Compound, Space group, Case, Method, Remark, Result, measured
HfSn2S2Se4, P3m1, -, r2SCAN+rVV10, -, lowest Γ-point phonon frequency excluding acoustic modes (imaginary reported as negative) 17.78 1/cm, -
B2Cl3I3, P-6, at p = 1.5 GPa, optPBE-vdW, -, lowest Γ-point phonon frequency excluding acoustic modes (imaginary reported as negative) 41.01 1/cm, -
SrAlGaB2O7, R3, "(0001) plane strained biaxially by +3%, remaining dimensions unchanged", PBEsol, -, lowest Γ-point phonon frequency excluding acoustic modes (imaginary reported as negative) 59.21 1/cm, -
Cs2KPdCl5F, Cm, -, PBEsol, -, lowest Γ-point phonon frequency excluding acoustic modes (imaginary reported as negative) 37.57 1/cm, -
Ba3Ca3Bi2SbH3, R32, at 4 GPa, r²SCAN, -, lowest Γ-point phonon frequency excluding acoustic modes (imaginary reported as negative) 46.81 1/cm, -
CaNi3Al2, P6/mmm, -, LDA, -, lowest Γ-point phonon frequency excluding acoustic modes (imaginary reported as negative) -35.66 1/cm, -
Ba2LuFeO6, Fm-3m, -, r²SCAN, not the ground state, lowest Γ-point phonon frequency excluding acoustic modes (imaginary reported as negative) 123.9 1/cm, -
NiAs-type BaO, P63/mmc, -, r²SCAN, -, "lowest Γ-point phonon frequency excluding acoustic modes (imaginary reported as negative) 79.47 1/cm; direction-averaged lattice contribution to the thermal conductivity at 300 K 4.704 W m-1 K-1; κL (⊥ c, 300 K) 4.425 W m-1 K-1; phonon thermal conductivity along the c-axis at 300 K 5.260 W m-1 K-1; average lattice thermal conductivity of the isotopically pure crystal at 300 K 4.716 W m-1 K-1", "BaO (Fm-3m): thermal conductivity = 3 W/(m K) (300 K, experimental value quoted from Landolt-Börnstein), thermal conductivity = 3 W/(m K) (ceramic, 298 K)"
Pd4InGaAl4, C2/m, "under uniaxial strain of -3% in the [001] direction, other dimensions fixed", PBEsol, -, lowest Γ-point phonon frequency excluding acoustic modes (imaginary reported as negative) 58.44 1/cm, -
Rb3TeF, Pm-3m, "(001) plane strained biaxially by +3%, remaining dimensions unchanged", r²SCAN, -, lowest Γ-point phonon frequency excluding acoustic modes (imaginary reported as negative) 42.37 1/cm, -
AuSbS2, Pnma, -, rVV10, -, lowest Γ-point phonon frequency excluding acoustic modes (imaginary reported as negative) -59.43 1/cm, -
Pt2AuMg3, P4/mmm, at 3 GPa, HSE06, -, lowest Γ-point phonon frequency excluding acoustic modes (imaginary reported as negative) 63.69 1/cm, -
Rb2NaCaF6, Fm-3m, at 6 GPa, optB88-vdW, -, lowest Γ-point phonon frequency excluding acoustic modes (imaginary reported as negative) -85.75 1/cm, -
Rb2AuCuSe2, C2/m, -, r²SCAN, -, lowest Γ-point phonon frequency excluding acoustic modes (imaginary reported as negative) 25.76 1/cm, -
CdHg5S4Te2, P3m1, +1% uniaxial strain along [11-20], PET-MAD-S 1.6+D3(BJ) (machine-learned potential), -, lowest Γ-point phonon frequency excluding acoustic modes (imaginary reported as negative) 14.60 1/cm, -
RaBaSe2, R-3m, -, HISS, -, lowest Γ-point phonon frequency excluding acoustic modes (imaginary reported as negative) 63.38 1/cm, -